strontium lutetium zinc oxide Sr₃Lu₈ZnO₁₆ in Pm, monoclinic by HSE06 => V/N 14 Å³/atom
LaNbO₄ (lanthanum niobate) in I4₁/a, tetragonal by HSE06 => calculated minimum direct energy gap 5.84 eV [experimental value: LaNbO4 (monoclinic fergusonite, C2/c): band gap = 4.35 eV (powder, UV-vis diffuse reflectance)]
Li2SrSnS4 in I-42m by r²SCAN+rVV10 => calculated band-gap energy 3.0 eV [experimental value: band gap = 3.1 eV (powder, optical absorption edge)]
strontium lutetium sulfide Sr₂Lu₂S₅ in Amm2, orthorhombic, start: r²SCAN by GW (G₀W₀@r²SCAN) => calculated band-gap energy 2.2 eV
lithium vanadium oxide Li₅V₃O₈ in C2, monoclinic by r²SCAN+U => formation energy -2.5 eV/atom
titanium manganese arsenide TiMnAs in P6̄2m, hexagonal by PBE => largest atomic magnetic moment 1.72 Bohr magnetons, magnetisation μ_0M 0.09 T, absolute spin polarisation at the Fermi level 22 %, ferromagnetic stabilization energy relative to the lowest competing magnetic order -65 meV per magnetic atom
CF-type monocalcium aluminate by r2SCAN => ε_∞ (r2SCAN) 3.34
BeO (beryllium oxide) in P4₂/mnm, tetragonal by r2SCAN => rigidity modulus 140 GPa, elastic modulus 344 GPa [experimental value: BeO (bromellite, P63mc): shear modulus = 162 GPa (298 K); BeO (wurtzite, P63mc): Young's modulus = 310 GPa (ceramic, 298 K)]
KIrCd3 in Pm-3m by PBE => V/N 30 Å³/atom
V₅B₄S₄ in C2/m, monoclinic by PBE => net spin moment 0.0 μ_B/atom
barium gold selenide BaAu₂Se₂ in Fmmm, orthorhombic by r²SCAN+rVV10 => rigidity modulus 19 GPa, elastic modulus 51 GPa
Cs2MgH4 in I4/mmm by r²SCANh => V/N 20 Å³/atom [experimental value: Cs2MgH4 (Pnma): volume = 23.59 Å³/atom (diffraction)]